Q: What does PET-OMAD-S (machine-learned potential) give for orthorhombic GeSi2O6 in #21?
A: The volume is 14.7 Å³ per atom.

Q: What does EAM (force field) give for orthorhombic W3Ta3PtAg in #47 ((001) biaxial strain, ε = -0.75%) (remark: doubtful: it relaxed to a cell whose proportions differ from the given one's by over 8%)?
A: The volume is 17.0 Å³ per atom.

Task: estimate the GGA-PBE result for orthorhombic TaTiCo6Al4 in #25.
Answer: volume 12.5 Å³ per atom

Q: What does PET-OMat-S+D3(BJ) (machine-learned potential) give for Hf3SnO8 in P-43m?
A: The volume is 11.1 Å³ per atom.

Task: estimate the rigid-ion Morse (force field) result for rhombohedral ferric oxide (Fe2O3) in #167 (+1% uniaxial strain parallel to [1-100]).
Answer: volume 9.5 Å³ per atom
Experimentally, unstrained Fe2O3 (R-3c) has a volume of 10.06 Å³/atom (diffraction).

Task: estimate the PET-OMat-S (machine-learned potential) result for tetragonal GeSi4C5 in #119 ((001) biaxial strain, ε = +0.8%).
Answer: volume 10.9 Å³ per atom

Task: estimate the PET-OMat-S (machine-learned potential) result for hexagonal MgTiHg6 in #187.
Answer: volume 21.9 Å³ per atom

Task: estimate the GGA-PBE result for Tl3Cl2Br in P-6m2.
Answer: volume 35.8 Å³ per atom

Task: estimate the EAM (force field) result for FeCo2 in P-6m2 (+1.2% biaxial strain in the (0001) plane).
Answer: volume 11.4 Å³ per atom

Task: estimate the rVV10 result for TaMoTe4 in P2/m.
Answer: volume 27.5 Å³ per atom

Q: What does r²SCAN give for orthorhombic ZrTi3N4 in #65 (+1% uniaxial strain parallel to [100])?
A: The volume is 10.3 Å³ per atom.

Task: estimate the WC result for hexagonal RbTlTe2 in #194.
Answer: volume 36.8 Å³ per atom